Simulation summary

- PbSiBi2 (R3m, #160): rVV10 mean atomic volume 35 A^3/atom
- Be2Cr (P63/mmc), -0.8% biaxial strain in the (10-10) plane: MACE-MPA-0 (machine-learned potential) mean atomic volume 9 A^3/atom
- LaCu2 (P6/mmm): LDA mean atomic volume 19 A^3/atom [experiment: volume = 20.76 Å³/atom (diffraction)]
- DyCo3B4O12 (R32): PBE+U mean atomic volume 9 A^3/atom
- Al2GaIn3N6 (P3m1, #156), +1.5% uniaxial deformation along [1-100], cell otherwise fixed: GGA-PBEsol ⟨dNN⟩ 1.986 Å, shortest bond length from Ga to its first coordination sphere 1.931 Å, largest Ga–ligand distance in the first coordination shell 2.030 Å
- ScInSi2O7 (C2): rSCAN (remark: doubtful: it includes the strain energy of another functional's geometry) formation enthalpy -3.0 eV atom⁻¹
- LuTaO4 (P-4m2): GGA-PBE mean atomic volume 11 A^3/atom [experiment: LuTaO4 (P2/c): volume = 11.92 Å³/atom (diffraction)]
- Sn2Mn3V3 (Amm2, #38): SevenNet-l3i5 (machine-learned potential) modulus of rigidity (Hill average) 42.56 GPa, Hill Young's modulus EH 116.2 GPa, ν (Hill average) 0.365, polycrystalline P-wave velocity 5.035 km s⁻¹, transverse elastic wave velocity in the polycrystal 2.319 km s⁻¹, ΘD (elastic) 318.6 K
- silicon-XII: RPBE mean atomic volume 19 A^3/atom [experiment: Si (Fd-3m): volume = 20.02 Å³/atom (298 K, diffraction)]
- Ga2AlAs3 (P3m1), -1.5% biaxial strain in the (0001) plane: GGA-PBEsol hole effective mass mh* harmonically averaged over directions 0.132 m₀, energy relative to the unstrained structure 5.565 meV per atom, mean in-plane normal stress in the tension-positive convention -2.553 GPa
- TiRuIr2Si8 (P2/m), at 4 GPa: PET-OMat-S (machine-learned potential) mean atomic volume 15 A^3/atom
- SiGe (Pm): GFN1-xTB (tight binding) modulus of rigidity (Hill average) 38.10 GPa, Hill Young's modulus EH 98.07 GPa, ν (Hill average) 0.287, hardness (Vickers, empirical estimate) 5.754 GPa, polycrystalline P-wave velocity 5.938 km s⁻¹
- Sn2CuAg5 (Pmm2, #25): LAK N(E) within ~0.2 eV of EF 0.260 states/eV per atom
- InCuO (P2/c): GGA-PBEsol shortest bond length from Cu to its first coordination sphere 1.805 Å, largest Cu–ligand distance in the first coordination shell 1.805 Å
- ordered Sc0.5Ga0.25Al0.25N (Cm, #8), ε_biax = -4.5% in the (001) plane: CHGNet 0.3.0 (machine-learned potential) energy relative to the unstrained structure 35.49 meV per atom, mean in-plane normal stress in the tension-positive convention -8.986 GPa
- PdAgCo2 (P2/m, #10), (100)-layered antiferromagnetic order: GGA-PBEsol total magnetic moment per atom 0.0 μB/atom
- AlBN2 (R3m): PET-MAD-S 1.6 (machine-learned potential) mean atomic volume 8 A^3/atom
- Ag2CuAl (P-6m2), at 4 GPa: PET-OMAD-S (machine-learned potential) mean atomic volume 15 A^3/atom
- calcite-type zinc carbonate, pressurized to 5 GPa: GGA-PBEsol mean atomic volume 9 A^3/atom [experiment: ZnCO3 (R-3c) at ambient pressure: volume = 9.39 Å³/atom (diffraction)]
- ordered Sc0.5Al0.5N (P3m1, #156), ε_biax = +3% in the (0001) plane: GGA-PBE minimum optical phonon frequency ω_min at the Γ point (imaginary modes negative) 228.9 cm^-1, mean electronic dielectric constant ε∞ 5.966
- ordered Cd0.25Hg0.75S0.25Te0.75 (Pmm2, #25), +2.25% uniaxial deformation along [100], cell otherwise fixed: PET-OMAD-S (machine-learned potential) minimum optical phonon frequency ω_min at the Γ point (imaginary modes negative) 17.55 cm^-1
- PtSSe (Cm): rVV10 N(E) within ~0.4 eV of EF 0.170 states/eV per atom, modulus of rigidity (Hill average) 32.98 GPa, Hill Young's modulus EH 81.81 GPa
- PdCo3 (R-3m, #166): PET-OMat-S (machine-learned potential) formation enthalpy 0.1 eV atom⁻¹
- tin(IV) sulfide (SnS2) (P4_2/mnm, #136): GGA-PBEsol mean atomic volume 23 A^3/atom